{"compound": "YLuTaNbO8", "space_group": "P2", "method": "PBEsol", "calculated smallest direct gap [eV]": 3.755}
{"compound": "Ga4AlBSb6", "space_group": "Cm", "method": "PBEsol", "density [g/cm³]": 5.428, "mean distance to the nearest neighbour [Å]": 2.523, "lattice constant a [Å]": 15.73, "lattice constant b [Å]": 4.207, "lattice constant c [Å]": 10.06, "β of the conventional cell [°]": 105.8}
{"compound": "TiVS4 (titanium vanadium sulfide)", "space_group": "P-3m1", "system": "under biaxial strain of -2.4% in the (0001) plane", "method": "PBE+D3(BJ)", "remark": "doubtful", "energy relative to the unstrained cell [meV/atom]": 10.10}
{"compound": "Sn3Ge2C9", "space_group": "R3m", "system": "at 1.5 GPa", "method": "LAK", "density of states within about 0.4 eV of the Fermi level [states/eV per atom]": 0.109}
{"compound": "corundum-type Ti2O3", "space_group": "R-3c", "method": "LDA", "energy of formation [eV per atom]": -3.4, "lab value": "formation enthalpy = -3.153 eV/atom (298 K, Kubaschewski thermochemical tables)"}
{"compound": "GeSi7", "space_group": "Amm2", "method": "PBE0", "calculated band gap [eV]": 1.9}
{"compound": "GeSi5", "space_group": "Imm2", "system": "at 2 GPa", "method": "LDA", "calculated smallest direct gap [eV]": 0.951}
{"compound": "Li2BaSrF6 (lithium barium strontium fluoride)", "space_group": "P4/mmm", "method": "PBE0@PBE", "calculated band gap [eV]": 9.8}
{"compound": "Bi3MnO6 (bismuth manganese oxide)", "space_group": "P31c", "method": "r²SCAN", "net moment [μB per atom]": 0.4}
{"compound": "B1 yttrium mononitride", "method": "PBE", "volume [Å³ per atom]": 15, "lab value": "volume = 14.50 Å³/atom (diffraction)"}
{"compound": "copper(I) oxide", "space_group": "Pn-3m", "system": "under +4.5% shear between [001] and [110]", "method": "PET-OMat-S (machine-learned potential)", "remark": "without LO-TO splitting", "top optical phonon [cm⁻¹]": 636, "lab value": "unstrained Cu2O (cuprite, Pn-3m): highest zone-centre phonon = 605 cm⁻¹ (single crystal, infrared reflectance with Kramers-Kronig transformation)"}
{"compound": "TlGaTeSe", "space_group": "P4/mbm", "method": "r²SCAN", "mean electron mass [electron masses]": 0.50}
{"compound": "anti-CdCl2-type Cs2O", "space_group": "R-3m", "system": "at 1 GPa", "method": "r²SCAN", "calculated smallest direct gap [eV]": 2.295, "lab value": "Cs2O (R-3m) at ambient pressure: smallest direct gap = 2.2 eV (powder, 4.2 K, optical absorption)"}
{"compound": "GeSc2Se2Te2", "space_group": "I-4m2", "method": "r²SCAN", "lattice constant a [Å]": 5.672, "lattice constant c [Å]": 11.58, "density [g/cm³]": 5.133, "mean distance to the nearest neighbour [Å]": 2.797, "shortest distance from Te to its first shell of neighbours [Å]": 2.836, "longest distance from Te to its first shell of neighbours [Å]": 2.941}
{"compound": "Ta5V5N12 (tantalum vanadium nitride)", "space_group": "P321", "method": "HSE06", "largest spin moment on one atom [μB]": 1.103}
{"compound": "V2ZrTi2N5 (vanadium zirconium titanium nitride)", "space_group": "Cm", "method": "PET-OMat-S (machine-learned potential)", "volume [Å³ per atom]": 10}
{"compound": "LiInCl4 (lithium indium chloride)", "space_group": "R-3m", "system": "at 2 GPa", "method": "PBEsol", "remark": "without LO-TO splitting", "top optical phonon [cm⁻¹]": 345}
{"compound": "Zn6WO8 (zinc tungsten oxide)", "space_group": "Fm-3m", "system": "at 6 GPa", "method": "LDA", "calculated band gap [eV]": 0.0}
{"compound": "MnZnO2 (manganese zinc oxide)", "space_group": "Pmc2_1", "system": "under biaxial strain of -1% in the (001) plane", "method": "optB88-vdW", "remark": "doubtful", "density of states within about 0.2 eV of the Fermi level [states/eV per atom]": 0.054, "spin polarisation near the Fermi level [%]": 74.13}
{"compound": "YAlN2 (yttrium aluminum nitride)", "space_group": "P3m1", "method": "PBE", "bulk modulus [GPa]": 130}
{"compound": "SnWO5 (tin tungsten oxide)", "space_group": "Cc", "method": "PET-OMat-S (machine-learned potential)", "lowest optical phonon at the zone centre (negative if imaginary) [cm⁻¹]": 83.28}
{"compound": "BaHg2As2 (barium mercury arsenide)", "space_group": "I4/mmm", "method": "LAK", "calculated band gap [eV]": 0.0}
{"compound": "ZrTaSe4 (zirconium tantalum selenide)", "system": "2D sheet, biaxially strained in plane by +3.2%", "method": "PBE", "density of states within about 0.2 eV of the Fermi level [states/eV per atom]": 0.458}
{"compound": "NiCuSe2S2", "space_group": "P2/m", "system": "under +2.25% shear between [010] and [100]", "method": "PBE", "density of states within about 0.2 eV of the Fermi level [states/eV per atom]": 0.594, "energy relative to the unstrained cell [meV/atom]": 0.342, "shear stress [GPa]": 0.245}